Computed values

Ba3Ta2Se9 (P21/c) / r2SCAN / volume: 29.4 Å³ per atom [lab value: volume 28.37 Å³/atom (273 K, diffraction)]
SnCs2P2Se6 (P2_1/c) / PBE+D3 / volume: 32.5 Å³ per atom [lab value: volume 32.97 Å³/atom (293 K, diffraction)]